Experimentally, KPb2(CO3)2F (P63/mmc) has a band gap of 3.9 eV (UV-vis absorption edge). DFT-HSE06 predicts that hexagonal KPb2(CO3)2F (P63/mmc) has a calculated Eg (direct) of 4.90 eV, a calculated E_gap with SO coupling of 4.13 eV and a calculated smallest direct gap including spin–orbit coupling (SOC) of 4.53 eV.

DFT-HSE06 gives CaPb2SnCl8 (P2/m) a calculated Eg (direct) of 4.05 eV, a calculated E_gap with SO coupling of 3.17 eV and a calculated smallest direct gap including spin–orbit coupling (SOC) of 3.48 eV.

DFT-HSE06 predicts that Fr2MnFe(CN)6 (Fm-3m) has a calculated Eg (direct) of 5.25 eV and a calculated E_gap with SO coupling of 4.90 eV.

DFT-HSE06 gives rhombohedral NaSn2(PO4)3 (R-3c) a calculated Eg (direct) of 5.36 eV, a calculated E_gap with SO coupling of 5.37 eV and a calculated smallest direct gap including spin–orbit coupling (SOC) of 5.37 eV.

DFT-HSE06 gives monoclinic K2Cu2ThTe4 (C2/m) a calculated Eg (direct) of 0.94 eV, a calculated E_gap with SO coupling of 0.84 eV and a calculated smallest direct gap including spin–orbit coupling (SOC) of 0.84 eV.

DFT-HSE06 predicts that rhombohedral NaPuTe2 (R-3m) has a calculated Eg (direct) of 1.97 eV.

DFT-HSE06 predicts that CeNiBr6 (P-31m) has a calculated Eg (direct) of 2.31 eV.

DFT-HSE06 predicts that LaCeGeI2 (P3m1) has a calculated Eg (direct) of 0.66 eV.

DFT-HSE06 predicts that Cs3Ca2I7 (I4/mmm) has a calculated Eg (direct) of 4.98 eV, a calculated E_gap with SO coupling of 4.54 eV and a calculated smallest direct gap including spin–orbit coupling (SOC) of 4.63 eV.

DFT-HSE06 gives monoclinic C8H18N8O4S2 (P21/c) a calculated Eg (direct) of 4.46 eV and a calculated E_gap with SO coupling of 4.40 eV.

DFT-HSE06 gives orthorhombic AgBi2F11 (Ibam) a calculated Eg (direct) of 0.19 eV, a calculated E_gap with SO coupling of 0.16 eV and a calculated smallest direct gap including spin–orbit coupling (SOC) of 0.16 eV.

In experiments on MnGa2S4 (I-4), the band gap is 3.47 eV (single crystal, in the basal plane, spectroscopic ellipsometry). DFT-HSE06 gives monoclinic MnGa2S4 a calculated Eg (direct) of 2.60 eV.